Formula & Space group & System & Method & Result & measured \\
\hline
proustite (Ag3AsS3) & - & - & PBE0 & computed Eg 2.41 eV & optical gap = 2.01 eV (with the transitions taken as indirect, at an unstated temperature, from a Tauc plot) \\
Sn4C3Ge & P3m1, trigonal & +0.75% uniaxial strain along [0001] & r²SCAN+rVV10 & average DOS within approximately ±0.2 eV of the Fermi level 0.240 states/eV per atom & - \\
La2Cu2Mg & P4/mbm, tetragonal & - & PBE+D3 & average DOS within approximately ±0.2 eV of the Fermi level 0.934 states/eV per atom & - \\
Sr2RuBiO6 & P4/mmm, tetragonal & - & r²SCAN & average DOS within approximately ±0.2 eV of the Fermi level 0.301 states/eV per atom; electron spin polarization in an energy window around EF -69.58 %; max. atomic spin moment ms 1.518 μB & - \\
Ba2PbSnF8 & P4mm, tetragonal & - & PET-MAD-S 1.6+D3(BJ) (machine-learned potential) & frequency of the lowest Γ-point optical mode (negative values denote imaginary frequencies) 40.41 cm⁻¹ & - \\
LiZnAuSn & F-43m, cubic & - & r²SCAN & V/N 17.4 Å³ per atom & - \\
MgSnO2 & I4mm, tetragonal & - & PBE+D3(BJ) & E_f -1.91 eV per atom & - \\
wurtzite CuCl & P63mc & -0.5% biaxial strain in the (0001) plane & GGA-PBE & V/N 20.0 Å³ per atom & unstrained CuCl (P63mc): volume = 21.25 Å³/atom (diffraction) \\
NaBiS2 & R-3m, rhombohedral & at 4.5 GPa & MACE-MPA-0 (machine-learned potential) & modulus of rigidity (Hill average) 31.19 GPa; Young's modulus E in the Hill approximation 79.71 GPa; elastic stiffness constant C11 108.6 GPa; elastic stiffness constant C12 38.43 GPa; elastic stiffness constant C13 41.17 GPa; elastic stiffness constant C33 82.92 GPa & - \\
Ru & Fm-3m, cubic & - & r²SCAN & V/N 13.6 Å³ per atom & Ru (P63/mmc): volume = 13.57 Å³/atom (diffraction) \\
SnGeO4 & Pmn21 & - & GGA-PBE & computed Eg 0.67 eV & - \\
FeNiB2 & Pmn21, orthorhombic & +0.75% uniaxial strain along [100] & GGA-PBE & largest Ni–ligand distance in the first coordination shell 2.201 Å; ⟨ε⊥⟩ -0.283 % & - \\